Calculated properties

Within r²SCAN, As substituting for S (site 5 of 6) in Zn4S3Te (Cm) (1 in 12) is found to have a length of lattice vector a of 26.15 Å, a lattice parameter b of 3.950 Å, a lattice constant c of 6.775 Å, a ⟨d_NN⟩ (dopant site, 4-fold coordination) of 2.397 Å and a ΔV_atom/V_atom of 0.611 %.
tetragonal Ru2PtGa4 (I4/mmm) was studied in r²SCAN, where its length of lattice vector a equals 5.943 Å and its lattice constant c equals 6.029 Å.
Within r2SCAN+rVV10, monoclinic Ge2OF4 (Cc) is found to have a length of lattice vector a of 5.457 Å, a lattice parameter b of 18.70 Å and a lattice constant c of 5.239 Å.
rhombohedral LaY3O6 (R3) was studied in r²SCAN, where its length of lattice vector a equals 5.893 Å and its lattice constant c equals 15.16 Å.
Within r²SCAN, Ni at the Co position (NiCo) in cubic Ir7Co (Fm-3m) (1 in 4) is found to have a length of lattice vector a of 7.639 Å, a ⟨d_NN⟩ (dopant site, 12-fold coordination) of 2.702 Å and a ΔV_atom/V_atom of -0.109 %.
Within r2SCAN+D3(BJ), Au at the Zn position (AuZn) in orthorhombic Mg2SnZnO4 (Pmm2) (1 in 4) is found to have a length of lattice vector a of 3.958 Å, a lattice parameter b of 6.944 Å, a lattice constant c of 3.635 Å, a ⟨d_NN⟩ (dopant site, 6-fold coordination) of 2.696 Å and a ΔV_atom/V_atom of 6.670 %.
Within HSE06, N substituting for O (site 2 of 8) in Na3HS2O8 (P21/c) (1 in 32) is found to have a length of lattice vector a of 8.728 Å, a lattice parameter b of 9.671 Å, a lattice constant c of 9.348 Å, a mean distance between the dopant and the closest atom of 1.047 Å and a ΔV_atom/V_atom of 1.353 %.
Within r²SCAN, Bi at the Sn position (BiSn) (site 1 of 3) in orthorhombic Ba2Ir3AgSn4 (C222) (1 in 12) is found to have a length of lattice vector a of 6.744 Å, a lattice parameter b of 6.716 Å, a lattice constant c of 10.69 Å, a ⟨d_NN⟩ (dopant site, 4-fold coordination) of 2.770 Å and a ΔV_atom/V_atom of 0.621 %.
Experiment gives Y3CuSnS7 (P63) a = 9.677 Å (hexagonal). hexagonal Y3CuSnS7 (P63) was studied in r²SCAN, where its length of lattice vector a equals 9.743 Å and its lattice constant c equals 6.250 Å.
Sb substituting for Sn in SrSn2As2 (R-3m) (1 in 14) was studied in r²SCAN, where its length of lattice vector a equals 4.263 Å, its lattice constant c equals 26.84 Å, its ⟨d_NN⟩ (dopant site, 3-fold coordination) equals 2.779 Å and its ΔV_atom/V_atom equals 0.486 %.
Within PBEsol, Ta at the vanadium position (Ta_V) in a sheet of HfZrVS6 (1 in 4) is found to have a length of lattice vector a of 6.065 Å, a distance between the outermost atomic planes of 2.918 Å, a ⟨d_NN⟩ (dopant site, 6-fold coordination) of 2.445 Å and a per-atom area change ΔA/A_0 of 1.000 %.
Sb at the Te position (SbTe) in monoclinic ordered KTe0.5S1.5 (P21/c) (1 in 4) was studied in r²SCAN, where its length of lattice vector a equals 6.406 Å, its lattice parameter b equals 9.102 Å, its lattice constant c equals 14.69 Å, its ⟨d_NN⟩ (dopant site, 3-fold coordination) equals 2.367 Å and its ΔV_atom/V_atom equals 0.088 %.
P substituting for As in Mn4AlC2As (P-6m2) (1 in 4) was studied in r²SCAN, where its length of lattice vector a equals 2.957 Å, its lattice constant c equals 11.84 Å, its ⟨d_NN⟩ (dopant site, 6-fold coordination) equals 2.430 Å and its ΔV_atom/V_atom equals -1.986 %.
Within r²SCAN, monoclinic ordered In0.375Ga0.625P0.25As0.75 (C2) is found to have a length of lattice vector a of 11.55 Å, a lattice parameter b of 11.55 Å and a lattice constant c of 8.178 Å.
Within r²SCAN, orthorhombic ordered In0.75Ga0.25As0.5Sb0.5 (Pmm2) is found to have a length of lattice vector a of 4.394 Å, a lattice parameter b of 4.410 Å, a lattice constant c of 12.48 Å, a theoretical density of 5.544 g/cm³, a mean NN distance of 2.669 Å and an average bond length from Sb to its 4 closest atoms of 2.763 Å.
tetragonal TaRu3IrCo3 (P-4m2) was studied in r²SCAN, where its length of lattice vector a equals 3.682 Å and its lattice constant c equals 7.584 Å.
When Sr2Cu3Se2O2 (I4/mmm) is measured, a = 3.971, c = 18.82 Å (powder neutron diffraction). Within r²SCAN, tetragonal Sr2Cu3Se2O2 (I4/mmm) is found to have a length of lattice vector a of 3.970 Å and a lattice constant c of 19.11 Å.
Within r²SCAN, Sc substituting for Y in YAlO3 (R-3c) (1 in 8) is found to have a length of lattice vector a of 5.240 Å, a lattice constant c of 12.68 Å, a ⟨d_NN⟩ (dopant site, 3-fold coordination) of 2.141 Å and a ΔV_atom/V_atom of -0.320 %.
Within r²SCAN, Fe at the Zn position (FeZn) (next to 1 Se and 3 Te) in trigonal ordered Mg0.25Zn0.75Se0.5Te0.5 (P3m1) (1 in 12) is found to have a length of lattice vector a of 4.204 Å, a lattice constant c of 13.98 Å, a ⟨d_NN⟩ (dopant site, 4-fold coordination) of 2.573 Å and a ΔV_atom/V_atom of -0.020 %.
Se at the S position (SeS) (6-fold site) in cubic Sc6ZrS8 (Fm-3m) (1 in 32) was studied in r²SCAN, where its length of lattice vector a equals 10.40 Å, its ⟨d_NN⟩ (dopant site, 6-fold coordination) equals 2.694 Å and its ΔV_atom/V_atom equals 0.630 %.
Cr at the Bi position (CrBi) in tetragonal bismuth oxyselenide (I4/mmm) (1 in 10) was studied in r²SCAN, where its length of lattice vector a equals 3.868 Å, its lattice constant c equals 12.29 Å and its ΔV_atom/V_atom equals -1.240 %.
Ta at the Hf position (TaHf) (site 1 of 2) in hexagonal Hf4ZnC2Sb (P-6m2) (1 in 16) was studied in r²SCAN, where its length of lattice vector a equals 3.318 Å, its lattice constant c equals 13.94 Å, its ⟨d_NN⟩ (dopant site, 3-fold coordination) equals 2.205 Å and its ΔV_atom/V_atom equals -0.647 %.
Hf2N2Se (P63/mmc) was studied in HSE06, where its length of lattice vector a equals 3.615 Å and its lattice constant c equals 13.17 Å.
Cu at the Pd position (CuPd) in L11 PdAg (R-3m) (1 in 16) was studied in r²SCAN, where its length of lattice vector a equals 2.828 Å, its lattice constant c equals 13.74 Å, its ⟨d_NN⟩ (dopant site, 12-fold coordination) equals 2.796 Å and its ΔV_atom/V_atom equals -0.507 %.
Within r²SCAN, Sn at the In position (SnIn) (next to 1 N) in orthorhombic In4NPAs2 (Pmm2) (1 in 16) is found to have a length of lattice vector a of 4.094 Å, a lattice parameter b of 8.224 Å, a lattice constant c of 5.737 Å, a mean distance between the dopant and the closest atom of 2.137 Å and a ΔV_atom/V_atom of 0.438 %.
Within r²SCAN, Al at the B position (AlB) in AlB2-type niobium diboride (P6/mmm) (6.25% Al) is found to have a length of lattice vector a of 3.168 Å, a lattice constant c of 3.335 Å, a ⟨d_NN⟩ (dopant site, 3-fold coordination) of 1.996 Å and a ΔV_atom/V_atom of 4.697 %.
As measured, SrSnO3 (Pnma) has a = 5.703, b = 8.065, c = 5.711 Å (powder XRD, on the paper's own axes). orthorhombic strontium stannate (Pnma) was studied in r²SCAN, where its length of lattice vector a equals 5.730 Å, its lattice parameter b equals 8.087 Å and its lattice constant c equals 5.721 Å.
A (100) thin film of MoCo2Pt (about 7 Å thick) was studied in PBEsol, where its length of lattice vector a equals 3.651 Å, its lattice parameter b equals 7.545 Å, its mean NN distance equals 2.461 Å and its distance between the outermost atomic planes equals 5.521 Å.
Au at the Ga position (AuGa) in α-gallium oxide (R-3c) (6.25% Au) was studied in HSE06, where its length of lattice vector a equals 5.017 Å, its lattice constant c equals 13.53 Å, its ⟨d_NN⟩ (dopant site, 6-fold coordination) equals 2.149 Å and its ΔV_atom/V_atom equals 2.145 %.
Within HSE06+D3, monoclinic ordered SiS0.5Se1.5 (C2/m) is found to have a length of lattice vector a of 11.93 Å, a lattice parameter b of 5.770 Å, a lattice constant c of 11.95 Å, a theoretical density of 3.086 g/cm³, a mean NN distance of 2.226 Å and a conventional unit-cell parameter β of 121.8 deg.
Tl at the In position (TlIn) in rhombohedral InCrO2 (R-3m) (1 in 7) was studied in PBEsol, where its length of lattice vector a equals 2.985 Å, its lattice constant c equals 19.85 Å, its ⟨d_NN⟩ (dopant site, 2-fold coordination) equals 2.438 Å and its ΔV_atom/V_atom equals 1.270 %.
Within HSE06, Ge at the vanadium position (Ge_V) (site 1 of 2) in monoclinic indium vanadate (C2/m) (1 in 4) is found to have a length of lattice vector a of 10.32 Å, a lattice parameter b of 9.439 Å, a lattice constant c of 7.041 Å, a ⟨d_NN⟩ (dopant site, 4-fold coordination) of 1.749 Å and a ΔV_atom/V_atom of 0.320 %.